DFT results

In experiments on CCaO3 (R-3c), the static permittivity is 8.2 (calcite). At the HSE06+D3 level, calcite CCaO3 (R-3c, No. 167) shows a static εr of 8.0.

Measurements on NiO4W (P2/c) find a static permittivity of 13.3 (wolframite, ceramic, microwave frequency). At the r2SCAN, with HSE06's ε∞ level, monoclinic NiO4W (P2/c, No. 13) shows a static εr of 15.0.

Measurements on Na2MoO4 (Fd-3m) find a static permittivity of 4.1 (ceramic, microwave, 13.394 GHz). According to PBE0, Na2MoO4 (Fd-3m) has a static εr of 6.5.

Measurements on CoO6Ta2 (P42/mnm) find a static permittivity of 29 (ceramic, at microwave frequency). At the PBE+U level, trirutile CoO6Ta2 shows a static εr of 35.2.

Measurements on FRb (Fm-3m) find a static permittivity of 6.5 (table mostly at 300 K). At the PBE0 level, rock-salt FRb shows a static εr of 7.0.

As measured, KTiO(AsO4) (Pna21) has a static permittivity of 18. According to r2SCAN+D3, KTiO(AsO4) (Pna21) has a static εr of 18.9.

Experimentally, CuAlO2 (R-3m) has a static permittivity of 5.5 (single crystal, along c, polarized infrared reflectance). At the r2SCAN0 level, delafossite CuAlO2 (R-3m) shows a static εr of 8.0.

As measured, BaNd2O10Ti3 (phase not stated) has a static permittivity of 60 (ceramic, at 4.2 GHz). At the PBE0 level, monoclinic BaNd2O10Ti3 (P21/m, No. 11) (remark: it relaxed far from the starting structure) shows a static εr of 102.0.

Measurements on O8Te3Zn2 (C2/c) find a static permittivity of 16.2 (polycrystal, microwave measurement). At the r2SCAN0 level, zincospiroffite (O8Te3Zn2) shows a static εr of 15.3.

Experiment gives INa (Fm-3m) a static permittivity of 7.28 (NaCl structure, 288 K, at 1 MHz). At the PBE level, cubic INa (Fm-3m, No. 225) shows a static εr of 8.3.

Measurements on Ba2MgO6W (Fm-3m) find a static permittivity of 19 (complex perovskite, at microwave frequency). According to PBE0, cubic double perovskite Ba2MgO6W has a static εr of 22.3.

According to PBE0, tetragonal CdP2 has a static εr of 9.7.